Computed values

At the HSE level, orthorhombic Tb4GaSbS9 [Aea2] shows an average volume per atom of 22.1 Å3/atom. In experiments on it, the volume is 21.94 Å³/atom (293 K, diffraction).
According to r2SCAN with independent particles and HSE06's gap, where absorption reaches 1 per μm, monoclinic Ba2B6O9(OH)4 [P21] (single point on the r2SCAN geometry) has a theoretical optical band gap of 7.88 eV.